| compound | space group | system | method | result | experiment |
|---|---|---|---|---|---|
| Ag1 Al3 P2 Se2 | P-4m2 | - | PBEsol | formation energy -0.56 eV atom⁻¹ | - |
| cubic perovskite SrFeO3 | Pm-3m | - | r²SCAN | DOS within ~0.2 eV of E_F 0.164 states/eV per atom; near-E_F spin polarization 14.19 %; max. atomic spin moment m_s 3.291 μB | ordered moment = 2.7 μB (cubic perovskite, for Fe, spiral order, near-stoichiometric oxygen) |
| Cl2 Rb1 | I4/mmm | - | HLE16 | calculated band-gap energy 2.41 eV | - |
| Cd1 Mg1 S3 Zn1 | P3m1 | -3.6% biaxial strain in the (0001) plane | MACE-MPA-0 (machine-learned potential) | total energy per atom referenced to zero strain 20.75 meV per atom; mean in-plane stress (negative in compression) -4.150 GPa | - |
| Ge1 In2 Te1 | I-42d | -1.6% biaxial strain in the (001) plane | PET-MAD-S 1.6 (machine-learned potential) | total energy per atom referenced to zero strain 2.899 meV per atom; mean in-plane stress (negative in compression) -0.899 GPa | - |
| Ba3 Lu2 O7 | I4/mmm | at 3 GPa | SG4 | volume per atom 16.0 Å³/atom | - |
| F6 La1 Rh1 | R-3 | - | WC | volume per atom 17.7 Å³/atom | - |
| Ga2 Sb1 | P63/mmc | +1.2% uniaxial strain along [0001] | optB86b-vdW | DOS within ~0.2 eV of E_F 0.413 states/eV per atom | - |
| Cd2 Hg2 S1 Se2 Te1 | C2 | - | HISS+SOC | hole effective mass m_h* harmonically averaged over directions 0.185 m0; mixing energy relative to Cd4SSe2Te and Hg4SSe2Te in the I-42m structure 0.521 meV per atom | - |
| Hg3 K1 Na2 P1 Sb1 | R3m | on the lattice of KNa2Au3SbP | r²SCAN | ⟨d_NN⟩ 2.835 Å; average distance from the Hg site to its first coordination shell 2.605 Å | - |
| PtAg3 | Pm-3m | +2% uniaxial strain along [001] | HISS | DOS within ~0.2 eV of E_F 0.231 states/eV per atom; mean Fermi velocity ⟨v_F⟩ 12.03 10⁵ m/s; total energy per atom referenced to zero strain 1.043 meV per atom; stress along the uniaxial loading direction (positive for tension) 1.330 GPa | - |
| Ag2 Al1 Pd2 | I4/mmm | - | optB88-vdW | volume per atom 15.8 Å³/atom | - |
| FeB-type HfSi | - | +1% biaxial strain in the (100) plane | PBEsol | calculated band-gap energy 0.00 eV | - |
| Al4 Ba1 O9 Sr2 | R-3m | - | PBEsol | volume per atom 11.2 Å³/atom | - |
| O4 W1 Y1 | Cmmm | - | HSE06 | formation energy -2.62 eV atom⁻¹ | - |
| CaMg2AsP | P3m1 | 1 + 1 superlattice | r²SCAN | conduction-band effective mass 0.40 m0 | - |
| SeAs2O6F2 | P-3 | - | BEEF-vdW | formation energy -1.11 eV atom⁻¹ | - |
| Si2 Ta1 Ti2 | P4/mbm | - | PBEsol+DMFT | largest screened d-shell local moment in the paramagnetic phase 0.084 μB; largest instantaneous d-shell magnetic moment 1.618 μB; quasiparticle mass enhancement 1/Z 1.088 | - |
| K4 Sb2 Zn1 | R-3m | - | PET-OMAD-S (machine-learned potential) | K_0 13 GPa | - |
| Al2 S3 Y1 | P-3m1 | - | PBEsol | softest optical mode frequency at q = 0 (negative if unstable) 126.7 cm-1 | - |
| Co1 Si1 Y1 | P4/nmm | - | SevenNet-0 (machine-learned potential) | formation energy -0.78 eV atom⁻¹ | - |
| Al1 Ga1 Pd2 | Cmcm | - | r²SCAN | DOS within ~0.2 eV of E_F 0.301 states/eV per atom | - |
| Se4 Ti1 Zr1 | C2/m | - | HISS | calculated band-gap energy 0.78 eV | - |
| Hg2 Mg1 Te4 Zn1 | P3m1 | +1.12% shear strain between [11-20] and [0001] | RS-DDH | calculated direct gap E_g,dir 0.750 eV | - |
| Al1 Ga2 Sb5 Tl2 | R3m | - | LDA | DOS within ~0.2 eV of E_F 0.082 states/eV per atom | - |
| A15 Nb3Sn | Pm-3n | - | r²SCAN | DOS within ~0.2 eV of E_F 1.382 states/eV per atom | - |
| TlNbO4 | P2/c | - | GW (G₀W₀@HSE06) | calculated direct gap E_g,dir 4.108 eV | - |
| Te | P3121 | +1.5% shear strain between [0001] and [1-100] | r²SCAN | total energy per atom referenced to zero strain 0.606 meV per atom; tangential stress 0.350 GPa | - |
| InGaAlSb3 | P3m1 | - | PET-OMat-S (machine-learned potential) | volume per atom 32.2 Å³/atom | - |
| Sr3Ga4 | Immm | - | PET-OMAD-S (machine-learned potential) | formation energy -0.47 eV atom⁻¹ | - |
| pyrochlore Cd2Ta2O7 | - | - | PBEsol | volume per atom 12.7 Å³/atom | volume = 12.71 Å³/atom (diffraction) |
| In4Ga3P3As4 | R3m | - | Hartree-Fock | volume per atom 25.9 Å³/atom | - |